Calculated properties

DFT (PBEsol) gives NbTa$_2$W$_3$ [#65] ((001) biaxial strain, ε = +1%) a volume of 16.6 Å³/atom.
PET-OMAD-S (machine-learned potential) predicts that ordered Sc$_{0.6}$Ga$_{0.2}$Al$_{0.2}$N [#8] has a volume of 10.3 Å³/atom.
SevenNet-0 (machine-learned potential) gives Be$_3$O$_3$SZn [#6] a volume of 10.1 Å³/atom.
EAM (force field) gives Ag$_2$AuPd [#25] a volume of 16.3 Å³/atom.
DFT (PBE) gives ordered In$_{0.4}$Al$_{0.6}$As [#5] ((001) biaxial strain, ε = +2%) a volume of 26.3 Å³/atom.
DFT (PBE) predicts that ordered PtGe$_{0.25}$Si$_{0.75}$ [#6] has a volume of 15.8 Å³/atom.
DFT (PBEsol) gives anti-Ruddlesden–Popper As$_2$Ba$_4$O a volume of 32.5 Å³/atom.
DFT (PBEsol) gives ordered AlP$_{0.5}$Sb$_{0.5}$ [#156] a volume of 24.6 Å³/atom.
PET-OMat-S+D3(BJ) (machine-learned potential) predicts that Mo4S5Se3 [P3m1] (+2.4% biaxial strain in the (0001) plane) has a volume of 18.9 Å³/atom.
DFT (PBEsol) predicts that BiNaO$_2$ [#99] has a volume of 15.3 Å³/atom. As measured, BiNaO2 (C2/c) has a volume of 15.60 Å³/atom (diffraction).
DFT (PBEsol) predicts that LuInGa2O6 [R3] has a volume of 11.3 Å³/atom.
WC predicts that L10 iron platinum [#123] ((001) biaxial strain, ε = -0.8%) has a volume of 13.4 Å³/atom. Measurements on unstrained FePt (P4/mmm) find a volume of 13.70 Å³/atom (diffraction).
r2SCAN meta-GGA gives HfPdS$_2$Te$_2$ [#10] a volume of 24.2 Å³/atom.
DFT (PBE) predicts that ordered Si$_{0.5}$Ge$_{0.5}$ [#8] has a volume of 22.1 Å³/atom.
r2SCAN meta-GGA predicts that Au$_2$BiCl [#160] has a volume of 27.6 Å³/atom.
DFT (PBE) gives Fe$_4$Sn$_4$Tb$_3$ [#42] a volume of 21.6 Å³/atom.
Stillinger-Weber (force field) gives Zn5HgS3Te3 [P3m1] a volume of 25.0 Å³/atom.
MACE-MPA-0 (machine-learned potential) predicts that ZrHfO4 [I-4m2] has a volume of 14.6 Å³/atom.
DFT (PBEsol) gives ordered InP$_{0.5}$As$_{0.5}$ [#156] ([0001] axis strained uniaxially by -0.5%) a volume of 26.7 Å³/atom.
DFT (PBE) gives YLuAl2O6 [P-3m1] a volume of 11.7 Å³/atom.
PBE+D3 gives ordered CaS$_{0.5}$Se$_{0.5}$ [#187] a volume of 29.7 Å³/atom.
DFT-LDA gives YScTa2O8 [P2] a volume of 11.6 Å³/atom.
r2SCAN+D3(BJ)-ATM gives Al$_2$InSb$_3$ [#1] a volume of 30.9 Å³/atom.
PET-OMAD-S (machine-learned potential) predicts that hcp Hf [P63/mmc] (-1% uniaxial strain along [11-20]) has a volume of 21.6 Å³/atom. Experiment gives unstrained Hf (P63/mmc) a volume of 22.38 Å³/atom (diffraction).
DFT (PBE) predicts that tetragonal barium metatitanate has a volume of 13.5 Å³/atom. As measured, it has a volume of 12.85 Å³/atom (diffraction).
SevenNet-l3i5 (machine-learned potential) predicts that Ni$_3$PdSi$_4$ [#6] ([001] axis strained uniaxially by -1.2%) has a volume of 12.9 Å³/atom.
DFT-LDA gives ordered W$_{0.5}$Mo$_{0.5}$STe [#187] ([0001] axis strained uniaxially by -0.5%) a volume of 20.0 Å³/atom.
PET-MAD-S 1.6 (machine-learned potential) predicts that Si$_5$Sn [#38] has a volume of 22.3 Å³/atom.
DFT (PBE) predicts that cubic PbZrO3 [Pm-3m] has a volume of 14.6 Å³/atom. Experiment gives PbZrO3 (Pbam) a volume of 14.25 Å³/atom (300 K, diffraction).
PET-OMAD-S+D3(BJ) (machine-learned potential) gives SSeW [#187] (P$\bar{6}$m2 configuration, 30% heteroatomic pairs) a volume of 17.6 Å³/atom.
DFT (PBEsol) gives ordered TaW$_{0.5}$Mo$_{0.5}$P$_2$ [#156] a volume of 14.8 Å³/atom.
PET-OMAD-S (machine-learned potential) predicts that delafossite copper tantalum nitride [#166] ((10$\bar{1}$0) biaxial strain, ε = +1.6%) has a volume of 12.5 Å³/atom. When unstrained CuTaN2 (R-3m) is measured, the volume is 12.38 Å³/atom (293 K, diffraction).